Computed values

According to r²SCAN, ZrTiTa₂N₄ (Pmm2) ((001) biaxial strain, ε = -1%) has a volume of 11 Å³/atom.

According to rev-vdW-DF2, InGa₇Se₇S (P3m1) has a volume of 25 Å³/atom.

According to r²SCAN, AgSn₂Se₃ (C2/m) (C2/m ordered phase) has a volume of 24 Å³/atom.

According to EAM (force field), FeCoPtNi (Pmmm) (-1% biaxial strain in the (001) plane) has a volume of 12 Å³/atom.

According to r²SCAN, CoNi₄Si₁₀ (C2/m) (-1% axial strain in the [001] direction) has a volume of 13 Å³/atom.

At the PET-MAD-S 1.6 (machine-learned potential) level, Ba₂SeH₂ (I4/mmm) (-0.8% axial strain in the [100] direction) shows a volume of 24 Å³/atom.

According to r²SCAN, Zr3PbC (Cmcm) (-1.6% biaxial strain in the (010) plane) has a volume of 19 Å³/atom.

According to GGA-PBEsol, MnPd3Ag4 (Immm) (spins alternating (110) planes) has a volume of 15 Å³/atom.

According to LDA, GaTaO₄ (Cmmm) has a volume of 11 Å³/atom.

According to PET-OMAD-S (machine-learned potential), Rb3K2AgSb2 (R-3m) has a volume of 38 Å³/atom.

According to GGA-PBEsol, Ru₄Pd₄Ni (I4/mmm) has a volume of 14 Å³/atom.

At the r2SCAN+D3(BJ) level, C₁₂H₁₂O₄ (C2/m) (under an applied pressure of 1.5 GPa) shows a volume of 8 Å³/atom. When C12H12O4 (C2/m) at ambient pressure is measured, the volume is 9.20 Å³/atom (293 K, diffraction).

At the r²SCAN level, güggenite (MgCu₂O₃) (+1% axial strain in the [100] direction) shows a volume of 10 Å³/atom. As measured, unstrained MgCu2O3 (Pmmn) has a volume of 9.94 Å³/atom (diffraction).

At the LDA level, Ca2Au3Ga (R-3m) shows a volume of 20 Å³/atom.

According to GGA-PBEsol, Ba₂CaAu (Pmmn) has a volume of 42 Å³/atom.

According to GGA-PBEsol, Sc₆As₄TeS (C2/m) has a volume of 20 Å³/atom.

At the r2SCAN+rVV10 level, MnB4 (Immm) (spins up-up-down) shows a volume of 7 Å³/atom. As measured, MnB4 (C2/m) has a volume of 7.33 Å³/atom (diffraction).

At the HSE level, U2CoS5 (C2/c) (+3% biaxial strain in the (001) plane) shows a volume of 20 Å³/atom.

At the r2SCAN-L level, Zr3Ti3Pb2 (P-6m2) shows a volume of 21 Å³/atom.

At the rVV10 level, MoOF₄ (C2/c) shows a volume of 15 Å³/atom. When MoOF4 (P21/c) is measured, the volume is 15.25 Å³/atom (diffraction).

At the PET-MAD-S 1.6 (machine-learned potential) level, LiGe₂ (R3̄m) (+2% axial strain in the [0001] direction) shows a volume of 20 Å³/atom.

At the GGA-PBEsol level, ZrCrNb₂C₄ (C2/m) shows a volume of 11 Å³/atom.

At the GGA-PBEsol level, HfTiPd₆ (P4/mmm) shows a volume of 15 Å³/atom.

At the r²SCAN level, K₅AuP₂ (R3̄m) shows a volume of 30 Å³/atom. When K5AuP2 (P63/mmc) is measured, the volume is 32.18 Å³/atom (diffraction).

At the HSE level, VMoNi₈ (P4/m) (-0.8% axial strain in the [100] direction) shows a volume of 11 Å³/atom.

At the GGA-PBEsol level, Hf5Zr3N8 (P2/m) (-0.75% biaxial strain in the (001) plane) shows a volume of 11 Å³/atom.

According to PET-MAD-S 1.6 (machine-learned potential), LaRuPb (P4/nmm) has a volume of 26 Å³/atom.

According to MACE-MPA-0 (machine-learned potential), TiN (P-6m2) has a volume of 10 Å³/atom. In experiments on TiN (Fm-3m), the volume is 9.51 Å³/atom (diffraction).

At the r²SCAN level, HfSiSe (P4/nmm) shows a volume of 18 Å³/atom. Measurements on HfSiSe (P4/nmm) find a volume of 18.27 Å³/atom (diffraction).

According to PET-OMat-S (machine-learned potential), W2Rh2CoAl5 (P1) (P1 order) has a volume of 14 Å³/atom.

At the r²SCAN level, CrRh (R3̄m) (remark: not the ground state; doubtful) shows a volume of 13 Å³/atom.

At the CHGNet 0.3.0 (machine-learned potential) level, ZrNi₂Si₂ (I4/mmm) ((001) biaxial strain, ε = -1%) shows a volume of 14 Å³/atom. Experimentally, unstrained ZrNi2Si2 (I4/mmm) has a volume of 13.61 Å³/atom (diffraction).